Simulation summary

| crystal | space group | system | theory | remark | result | experimental value |
|---|---|---|---|---|---|---|
| HfTaNb₂N₄ | P2/m | at 10 GPa | r2SCAN | - | length of lattice vector a 5.373 Å; cell length b 3.108 Å; length of lattice vector c 5.385 Å; ρ 11.77 g/cc; mean nearest-neighbour (NN) spacing 2.180 Å; minimum distance from Hf to its nearest neighbors 2.177 Å | - |
| Hg₄SSe₃ | P3m1 | - | Stillinger-Weber (force field) | - | single-crystal elastic constant C44 18.03 GPa; VRH Poisson's ratio 0.339; polycrystalline longitudinal elastic wave velocity vl 3.177 km s⁻¹; aggregate shear-wave velocity VS 1.568 km s⁻¹; θD from the mean sound velocity 174.0 K | - |
| aluminum arsenide (AlAs) | - | -1.5% biaxial strain in the (001) plane | PBE | - | ρ 3.653 g/cc; mean nearest-neighbour (NN) spacing 2.469 Å; minimum distance from As to its nearest neighbors 2.469 Å; longest As–neighbour distance in the first coordination sphere 2.469 Å; perpendicular strain ε⊥ along the (001) normal 1.398 % | unstrained AlAs (F-43m): density 3.7 g/cm³ |
| HfSnS₄ | P4̄m2 | - | MACE-MPA-0 (machine-learned potential) | - | volume 22.1 A^3/atom | - |
| cubic spinel zinc indate | - | - | PBE0@PBE | - | calculated electronic band gap 3.77 eV | - |
| Ti₅Cr₂N₇ | C2/m | C2/m order with 38% unlike pairs | SevenNet-0 (machine-learned potential) | - | softest optical mode frequency at q = 0 (negative if unstable) 82.29 cm⁻¹ | - |
| cesium silver antimony iodide (Cs₂AgSbI₆) | P4/mmm | -2.25% uniaxial strain along [110], other dimensions held | MACE-MPA-0 (machine-learned potential) | - | ΔE vs. the undeformed cell 2.300 meV atom⁻¹; σ (uniaxial, tension positive) -0.733 GPa | - |
| YZr2Ni3Al3 | Imm2 | +2.4% biaxial strain in the (001) plane | PBE | doubtful | ΔE vs. the undeformed cell 11.53 meV atom⁻¹ | - |
| Ba2ScTaO6 | P4/mmm | - | LDA | - | G_VRH 107.7 GPa; E_Hill 267.3 GPa; single-crystal elastic constant C11 359.7 GPa; single-crystal elastic constant C12 95.32 GPa; single-crystal elastic constant C13 88.43 GPa | - |
| WMoTe₄ | P3̄m1 | +1.6% biaxial strain in the (0001) plane, other dimensions held | rev-vdW-DF2 | - | harmonic mean of the directional hole effective masses 1.383 m_0; average in-plane stress (tensile positive) 2.374 GPa | - |
| Sr₂HfNbO₆ | P4/mmm | - | LDA | - | ρ 6.902 g/cc; mean nearest-neighbour (NN) spacing 2.168 Å; length of lattice vector a 5.695 Å; length of lattice vector c 4.025 Å; Hf-site bond length averaged over the 6 nearest neighbours 2.029 Å | - |
| SrHI | P4/nmm | - | PBE+D3(BJ) | - | static dielectric constant κ 9.0 | - |
| Pd8PI | P-4 | - | r2SCAN | doubtful: it includes the strain energy of another functional's geometry | formation energy per atom -0.19 eV atom⁻¹ | - |
| 3R-AgNiO2 | R-3m | -2.4% uniaxial strain along [11-20] | WC | - | total magnetic moment per atom 0.21 μB/atom | - |
| ScAlN₂ | C2/m | +4.5% shear strain between [010] and [100] | LDA | - | harmonic mean of the directional hole effective masses 0.415 m_0; ΔE vs. the undeformed cell 9.304 meV atom⁻¹; shear stress τ 6.896 GPa | - |
| MnCoPd₂ | Pmmm | - | MACE-MPA-0 (machine-learned potential) | - | volume 14.3 A^3/atom | - |
| NaLiS2 | P3m1 | +0.75% biaxial strain in the (0001) plane | HSE06@PBE | - | calculated electronic band gap 2.28 eV | - |
| InGaN₂ | R3m | - | PBE | - | length of lattice vector a 3.393 Å; length of lattice vector c 33.49 Å; ρ 6.342 g/cc; mean nearest-neighbour (NN) spacing 2.033 Å | - |
| W₂GeSi₃ | Cm | -2.4% biaxial strain in the (001) plane | PBE | - | longest Ge–neighbour distance in the first coordination sphere 2.685 Å; perpendicular strain ε⊥ along the (001) normal 1.274 % | - |
| rock salt yttrium nitride | Fm3̄m | - | PBE | - | VRH Poisson's ratio 0.197; polycrystalline longitudinal elastic wave velocity vl 7.436 km s⁻¹; aggregate shear-wave velocity VS 4.568 km s⁻¹; θD from the mean sound velocity 612.0 K | - |
| Co₄GeSi₃ | P2₁ | +4.5% shear strain between [100] and [010] | PBEsol | - | calculated electronic band gap 0.00 eV | - |
| Al₃As₂Sb | Cm | - | PBE0 | - | calculated minimum direct band gap 2.067 eV | - |
| HfPdS4 | P2/m | - | r2SCAN+rVV10 | - | harmonic mean of the directional hole effective masses 0.584 m_0 | - |
| YSc₂AlN₄ | R3m | - | PBEsol | doubtful: it includes the strain energy of another functional's geometry | formation energy per atom -1.74 eV atom⁻¹ | - |
| WMo₃Se₅Te₃ | P3m1 | - | rev-vdW-DF2 | - | formation energy per atom -0.46 eV atom⁻¹ | - |
| CrVO4-type PVO₄ | Cmcm | -1.5% biaxial strain in the (001) plane | PET-OMat-S (machine-learned potential) | - | volume 11.1 A^3/atom | unstrained PVO4 (Cmcm): volume 10.65 Å³/atom (diffraction) |
| GeBi2Sb2Se7 | P3m1 | - | rev-vdW-DF2 | doubtful: the gap is so narrow that the bands may be crossed or inverted | calculated electronic band gap 0.08 eV | - |
| AsNbO4 | Cmmm | - | PBEsol | - | volume 11.9 A^3/atom | - |
| Pb₃Ge₃WO₁₂ | R3 | -1% biaxial strain in the (0001) plane | PBEsol | - | volume 16.9 A^3/atom | - |
| ZrSn₂PtSe₈ | C2/m | - | r2SCAN | - | formation energy per atom -0.67 eV atom⁻¹ | - |
| Ga2AlSb3 | Imm2 | +1.2% biaxial strain in the (001) plane | PBE | - | longest Ga–neighbour distance in the first coordination sphere 2.706 Å; perpendicular strain ε⊥ along the (001) normal -1.070 % | - |
| GeSi₃ | Pmn2₁ | +3% biaxial strain in the (010) plane | GFN1-xTB (tight binding) | - | volume 23.5 A^3/atom | - |